Simulation summary

orthorhombic CaGa2O4 (Pna21, no. 33) / LDA / lattice constant a: 10.210 Å / lattice constant b: 7.571 Å / lattice constant c: 9.004 Å [experiment: a = 10.189, b = 7.725, c = 9.032 Å (diffraction, on the paper's own axes)]
MnP-type PdGe (Pnma, no. 62) / PBE / volume: 16.6 Å³ per atom [experiment: volume = 15.75 Å³/atom (diffraction)]
tetragonal Na3SbS4 (P-421c) / r2SCAN0 / calculated band gap: 4.24 eV
CdI2-type MgI2 / r2SCANh / lattice constant a: 4.180 Å / lattice constant c: 7.175 Å [experiment: a = 4.14, c = 6.9 Å (CdI2 type)]
CsVO3 (Pbcm) / HSE06 (remark: it relaxed far from the starting structure) / calculated least direct gap: 4.76 eV
zinc-blende GaAs (F-43m) / r2SCAN / elastic constant C33: 117 GPa / elastic constant C44: 60.4 GPa / elastic constant C66: 60.4 GPa [experiment: C44 = 59.4 GPa (zinc blende)]
scheelite-type PbMoO4 / LDA / lattice constant a: 5.371 Å / lattice constant c: 11.711 Å [experiment: a = 5.435, c = 12.11 Å (wulfenite)]
orthorhombic CsCuZrS3 (Cmcm, no. 63) / PBE / volume: 24.5 Å³ per atom
fluorite-type CoSi2 (Fm-3m) / r2SCANh / formation energy: -0.33 eV per atom [experiment: formation enthalpy = -24.6 kcal/mol (298 K)]
hexagonal ReB2 (P63/mmc) / vdW-DF3-opt2 / elastic constant C33: 1025 GPa / elastic constant C44: 263 GPa / elastic constant C66: 242 GPa [experiment: C33 = 1023 GPa (hexagonal ReB2 type, 295 K, resonant ultrasound spectroscopy), C44 = 269 GPa (hexagonal ReB2 type, 295 K, resonant ultrasound spectroscopy), C66 = 241 GPa (hexagonal ReB2 type, 295 K, resonant ultrasound spectroscopy)]
vacancy-ordered double perovskite Rb2TeBr6 / HSE06 / lattice constant a: 11.000 Å [experiment: a = 10.774 Å (synchrotron powder X-ray diffraction)]
monoclinic KInS2 (C2/c, no. 15) / PBE0 / formation energy: -1.09 eV per atom
C14 ZrAl2 / PBE+D3 / lattice constant a: 5.236 Å / lattice constant c: 8.655 Å [experiment: a = 5.282, c = 8.748 Å (Zn2Mg type)]
Cr23C6 (Fm-3m) / r2SCAN0 / calculated band gap: 0.53 eV [experiment: band gap = 0 eV (metallic, no gap)]
tetragonal Sr2ZnSn2OS6 (P-421m, no. 113), structure from r2SCAN relaxation / DD-r2SCANH with spin-orbit coupling / calculated band gap: 3.88 eV [experiment: band gap = 3.52 eV]
Na5Al3F14 (P4/mnc) / PBE0 / calculated least direct gap: 9.81 eV
ThO2 (Fm-3m) / SCAN / formation energy: -4.19 eV per atom [experiment: formation enthalpy = -291.6 kcal/mol (298 K)]
monoclinic FePS3 (C2/m, no. 12) / LDA / net magnetic moment: 0.00 μB per atom
InAs, geometry from r2SCAN plus rVV10 nonlocal correlation / RPA / bulk modulus: 60 GPa [experiment: bulk modulus = 60 GPa (zincblende)]
monoclinic CsLaP4O12 (P21, no. 4) / PBE0 / calculated band gap: 7.91 eV
rock-salt ZrC (Fm-3m) / HSEsol / lattice constant a: 4.666 Å [experiment: a = 4.7 Å (298 K, diffraction)]
demicheleite-(I) (BiSI) / MS2 / volume: 31.9 Å³ per atom [experiment: volume = 29.62 Å³/atom (diffraction)]
rutile MgF2 (P42/mnm) / rev-vdW-DF2 / lattice constant a: 4.662 Å / lattice constant c: 3.076 Å [experiment: a = 4.62 Å (tP6)]
wurtzite CdSe (P63mc, no. 186) / PBEsol / volume: 28.1 Å³ per atom [experiment: volume = 28.05 Å³/atom (diffraction)]